Compound & Symmetry & System & Functional & Remark & Result & measured \\
\hline
MgZrNi2 & - & (010) thin film, ≈10-Å-thick layer, indices in the ordered crystal's lattice basis & HSE06 hybrid DFT & - & density of states within about 0.2 eV of the Fermi level 0.524 states/eV per atom & - \\
(100) tetragonal YbAg2Si2 surface & I4/mmm, No. 139 & 4.1 Å thick film & HSE06 hybrid DFT & doubtful & density of states within about 0.2 eV of the Fermi level 0.552 states/eV per atom & - \\
(10-10) rhombohedral Co3Zn surface & R-3m, No. 166 & 6.5 Å thick film & HSEsol & - & density of states within about 0.2 eV of the Fermi level 0.210 states/eV per atom; spin polarisation near the Fermi level 17.41 %; largest spin moment on one atom 2.228 μB & - \\
MgPtIn & - & (110) thin film, slab thickness of about 11 Å & HSE06 hybrid DFT & - & density of states within about 0.2 eV of the Fermi level 0.423 states/eV per atom & - \\
orthorhombic LaCoC2 & Amm2, No. 38 & - & r²SCAN+rVV10 & - & density of states within about 0.2 eV of the Fermi level 0.331 states/eV per atom; mean Fermi velocity 1.944 10⁵ m/s & - \\
TaW6 & R-3 & (10-10) surface, 10.3 Å film & r²SCAN+rVV10 & - & density of states within about 0.2 eV of the Fermi level 0.637 states/eV per atom & - \\
(101) tetragonal YCoSb2 surface & P4/nmm, No. 129 & 7.8 Å thick film & HSEsol & - & density of states within about 0.2 eV of the Fermi level 0.226 states/eV per atom; spin polarisation near the Fermi level -16.70 %; largest spin moment on one atom 1.758 μB & - \\
Ni3Al & P63/mmc & - & DFT (PBEsol) & - & density of states within about 0.2 eV of the Fermi level 1.059 states/eV per atom; spin polarisation near the Fermi level -35.35 %; largest spin moment on one atom 0.162 μB & Ni3Al (cubic Cu3Au type (L1_2), Pm-3m): ordered moment 0.075 μB (for Ni, magnetisation) \\